Calculated properties

1. Zr3Ni in No. 63: DFT-PBEsol Debye temperature from elastic wave velocities 278.4 K
2. ZnInGa in No. 12: PET-OMAD-S (machine-learned potential) (remark: without LO-TO splitting) highest phonon wavenumber at q = 0 (without LO–TO splitting) 180 1/cm
3. LiCrGe2O6 in No. 15: DFT (r2SCAN) average volume per atom 11.1 Å3/atom; vs experiment: LiCrGe2O6 (P21/c): volume 10.79 Å³/atom (295 K, diffraction)
4. Ba2AuO4 in I4/mmm: DFT-PBEsol (remark: without LO-TO splitting) highest phonon wavenumber at q = 0 (without LO–TO splitting) 557 1/cm
5. YCoSb2 in No. 129: optB88-vdW average DOS within approximately ±0.2 eV of the Fermi level 0.567 states/eV per atom, degree of spin polarisation around EF 11.35 %, largest single-site spin moment (m_max) 0.819 μB
6. Zr6AgIn in No. 200, point defect V_Zr[0], supercell of 32 atoms: HLE17 average DOS within approximately ±0.4 eV of the Fermi level 1.207 states/eV per atom
7. Sc4TiIn5 in P4/mmm, (110) surface, 6.6 Å film: DFT-PBEsol average DOS within approximately ±0.2 eV of the Fermi level 1.126 states/eV per atom, degree of spin polarisation around EF -5.68 %, largest single-site spin moment (m_max) 0.855 μB
8. (11-20)-oriented B3P2As surface in No. 156, 9.8 Å slab: DFT (r2SCAN) VBM depth below vacuum 5.60 eV
9. RhSnPb in No. 46: DFT (r2SCAN) density 11.34 g cm⁻³, mean nearest-neighbour distance 2.820 angstrom, mean interatomic distance between tin and its 15 nearest neighbouring atoms 3.296 angstrom, mean interatomic distance between lead and its 15 nearest neighbouring atoms 3.304 angstrom
10. ScHfPd6 in No. 123, point defect Co_Pd (next to 8 Pd and 4 Sc), 1 out of 24: DFT (r2SCAN) degree of spin polarisation around EF -16.02 %, total magnetic moment per cell 1.931 μB, largest single-site spin moment (m_max) 1.977 μB
11. nevskite (BiSe), point defect Nb_Bi (site 1 of 3), 1 out of 18: DFT (LDA) (remark: doubtful: it includes the strain energy of another functional's geometry) ΔE_sub 0.51 eV
12. (110)-oriented InSn3Se4 surface in No. 123, 8.9 Å slab: hybrid DFT (HSE06) average DOS within approximately ±0.2 eV of the Fermi level 0.162 states/eV per atom
13. MgPtAl in No. 62: DFT-PBEsol average DOS within approximately ±0.4 eV of the Fermi level 0.343 states/eV per atom
14. Sr4Cu3Ga in No. 25, point defect Sn_Cu (site 2 of 3), 1 out of 12: r2SCAN+SOC average DOS within approximately ±0.4 eV of the Fermi level 0.624 states/eV per atom
15. Hf2FePtSb2 in No. 122: mTASK mh* (harmonic average over directions) 1.108 m_0
16. Ru4Ni in Immm, (010) surface, 7.4 Å film: DFT-PBEsol average DOS within approximately ±0.2 eV of the Fermi level 1.371 states/eV per atom
17. Sc3Cu6Ga5 in No. 12: DFT-PBEsol average DOS within approximately ±0.4 eV of the Fermi level 0.500 states/eV per atom
18. B2 VRu in Pm-3m, In substituting for V, 25% In: PBEsol+DMFT maximum dynamically screened moment of a d shell in the paramagnetic state 0.421 μB, largest unscreened (instantaneous) d-shell local moment 1.871 μB
19. GeS2 in No. 137, point defect Mo_Ge, 1 out of 8: HSE06+D3 calculated max. energy gap near EF 0.938 eV, calculated electronic gap between occupied and empty levels 0.938 eV; vs experiment: undoped GeS2 (amorphous, glass): optical gap 3.2 eV (approximate)
20. TaMn2B4 in No. 71, point defect C_B (3-fold site), 1 out of 20: PBEsol+DMFT maximum dynamically screened moment of a d shell in the paramagnetic state 1.487 μB, largest unscreened (instantaneous) d-shell local moment 2.330 μB
21. CaCu12 in No. 12, point defect V_Cu[0] (site 3 of 3), supercell of 26 atoms: DFT (r2SCAN) average DOS within approximately ±0.4 eV of the Fermi level 0.309 states/eV per atom
22. (11-20)-oriented Ba2NiZn surface in No. 160, 4.3 Å slab: hybrid DFT (HSE06) vacuum work function 2.34 eV
23. CaZnAsCl, point defect S_Cl in a sheet, 1 out of 8: hybrid DFT (HSE06) calculated max. energy gap near EF 1.654 eV, calculated electronic gap between occupied and empty levels 0.000 eV
24. Sn2S3Te in No. 156: vdW-DF2 average DOS within approximately ±0.4 eV of the Fermi level 0.252 states/eV per atom